Computed values

HSE06 hybrid DFT gives a neutral native lead interstitial (Pb_i) in triclinic Pb6SSe4Te (P1) (supercell of 36 atoms) a theoretical widest gap in the density of states around EF of 0.377 eV and a theoretical occupied-unoccupied gap of 0.377 eV. r2SCAN+D4 gives a neutral nitrogen vacancy defect (Vac_N) (site 2 of 8) in monoclinic GaAl4B3N8 (Cm) (32-atom supercell, elemental reference states) a defect formation energy of 5.27 eV. evGW0@r2SCAN predicts that monoclinic K2PdCd2Cl8 (C2/m) has a theoretical E_gap of 4.75 eV. r2SCAN+D3(BJ) predicts that trigonal TiP2O6F2 (P-3) has a ΔEf of -2.81 eV atom⁻¹. LAK predicts that hexagonal IrB3 (P-6m2) has a mean density of states in a window of roughly ±0.4 eV centred on EF of 0.400 states/eV per atom. HSE12 gives a hexagonal BaPt(11-20) slab (P6_3/mmc) (7.5 Å slab) a theoretical E_gap of 0.00 eV. In the lab, BaWO4 (I41/a) shows a = 5.615, c = 12.733 Å (powder, diffraction). r2SCAN meta-GGA gives scheelite-type BaWO4 (I4_1/a) a cell length a of 5.644 angstrom and a lattice constant c of 12.68 angstrom. BLYP gives tetragonal NbPd (P4/mmm) a mean density of states in a window of roughly ±0.2 eV centred on EF of 0.837 states/eV per atom and a mean magnitude of the group velocity on the Fermi surface of 4.942 10⁵ m/s.